Computed values

hexagonal InGaO3 [P63/mmc], +1% biaxial strain in the (0001) plane | PET-OMAD-S (machine-learned potential) | atomic volume: 11.7 Å3/atom; vs expt.: unstrained InGaO3 (P63/mmc): volume = 11.42 Å³/atom (diffraction)
YSc2N3 [I4/mmm], +1.6% biaxial strain in the (001) plane, other dimensions held | PET-OMat-S (machine-learned potential) | E_strain: 8.170 meV atom⁻¹ | mean biaxial stress (tension positive): 6.180 GPa
Hg2MgPAs [P3m1] | GGA-PBEsol | electronic DOS in a window of about ±0.2 eV centered on the Fermi energy: 0.254 states/eV per atom | isotropic shear modulus μ (Hill approximation): 14.78 GPa | E_Hill: 41.03 GPa | elastic constant C11: 84.46 GPa | elastic constant C12: 65.80 GPa | elastic constant C13: 42.35 GPa
GaMn2CrN [P4/mmm] | rSCAN (remark: doubtful) | magnetic moment: 0.65 μB per atom
AlGaNAs [P3m1] | LDA (remark: doubtful: differences from other cells or methods may come from unequal k-meshes, smearings or other settings) | lowest q = 0 optical phonon frequency ν_opt (minus sign if imaginary): 91.52 1/cm
Pb2Zn3P2O2 [I4/mmm], -1.2% uniaxial strain along [100] | PBE+D3(BJ) | lattice parameter c: 18.10 Å | theoretical density: 7.929 g/cc | mean nearest-neighbour distance: 2.346 Å | minimum first-shell distance around Pb: 2.598 Å | longest Pb–X distance (X = first-shell neighbor): 2.624 Å | mean strain normal to the load axis: 0.456 %
Ba2HfO4 [I4/mmm] | GGA-PBE | mean nearest-neighbour distance: 2.272 Å | lattice parameter a: 4.193 Å | lattice parameter c: 13.62 Å
CuCrO2 [C2/m], +1% biaxial strain in the (001) plane, other dimensions held | mBJ | magnetic moment: 0.00 μB per atom
W6PtCo [Pm-3] | EAM (force field) (remark: without LO-TO splitting) | maximum zone-center phonon frequency (no LO-TO splitting): 293 1/cm
bromine(III) fluoride (BrF3) [Cmc21] | r²SCAN+D3(BJ) | atomic volume: 15.7 Å3/atom; vs expt.: volume = 16.07 Å³/atom (diffraction)
Sr2H3NO6 [P-62m] | HSE | calculated min. direct gap: 5.227 eV
Co3Ti3GeSi2 [P-6], +2.4% uniaxial strain along [1-100], other dimensions held | GGA-PBE | electronic DOS in a window of about ±0.2 eV centered on the Fermi energy: 0.800 states/eV per atom
h-boron nitride [P63/mmc] | rev-vdW-DF2 | atomic volume: 9.0 Å3/atom; vs expt.: volume = 9.04 Å³/atom (diffraction)
Cd2SSe [P3m1], -4.5% biaxial strain in the (0001) plane, other dimensions held | Stillinger-Weber (force field) (remark: without LO-TO splitting) | maximum zone-center phonon frequency (no LO-TO splitting): 391 1/cm
MoTaS4, nanosheet, +1% uniaxial strain in its plane, at right angles to a shortest lattice vector | GGA-PBE | workfunction: 5.98 eV
AlInPI [P4mm] | rev-vdW-DF2 | calculated electronic band gap: 0.00 eV
Al4AsSb3 [R3m], +3% biaxial strain in the (0001) plane | GGA-PBE | E_strain: 17.46 meV atom⁻¹ | mean biaxial stress (tension positive): 3.098 GPa
Ag3SiP7 [P21/m] | PET-OMat-S (machine-learned potential) | lowest q = 0 optical phonon frequency ν_opt (minus sign if imaginary): 54.43 1/cm
AlTaO4 [Cmc21], +0.75% biaxial strain in the (001) plane | GGA-PBE (remark: doubtful) | hole conductivity effective mass (directional harmonic mean): 1.189 m_0
bismuth oxyselenide (Bi2O2Se) [I4/mmm], at 3 GPa | LDA | hole conductivity effective mass (directional harmonic mean): 0.472 m_0; vs expt.: Bi2O2Se (I4/mmm) at ambient pressure: hole mass = 2.41 m_e (single crystal, longitudinal, ARPES)
VNiPd [P4/nmm] | GGA-PBE | electronic DOS in a window of about ±0.2 eV centered on the Fermi energy: 0.994 states/eV per atom | near-EF spin polarization: 29.52 % | largest local spin magnetic moment μ_spin: 0.742 μB
Al3Ag [P4/mmm], -2% biaxial strain in the (001) plane | PET-OMAD-S (machine-learned potential) (remark: without LO-TO splitting) | maximum zone-center phonon frequency (no LO-TO splitting): 296 1/cm
GaIn6N7 [R3m] | SevenNet-0 (machine-learned potential) | B0: 118 GPa
ZrSi3O8 [P3m1] | GGA-PBEsol | theoretical density: 2.110 g/cc | mean nearest-neighbour distance: 1.640 Å | lattice parameter a: 5.440 Å | lattice parameter c: 9.316 Å | average distance from the Zr site to its 4 nearest neighbors: 1.917 Å